Computed values

Bi12GeO20 [I23]; HSE06; average volume per atom 16.1 Å³ per atom [measured: volume = 15.82 Å³/atom (diffraction)]
NiGa2Se4 [P-3m1]; r2SCAN+rVV10; average volume per atom 22.5 Å³ per atom